| Crystal | Space group | measured | Method | Volume per atom [Å3/atom] |
|---|---|---|---|---|
| blue gold (AuIn₂) | - | volume = 22.91 Å³/atom (diffraction) | revPBE+D3 | 23 |
| NaMnF3 | Pnma | volume = 12.76 Å³/atom (diffraction) | HSE06 | 13 |
| cubic Ni₂TaAl intermetallic | Fm3̄m | - | B3LYP | 13 |
| rhombohedral CsGeBr₃ | R3m | - | MS2 | 36 |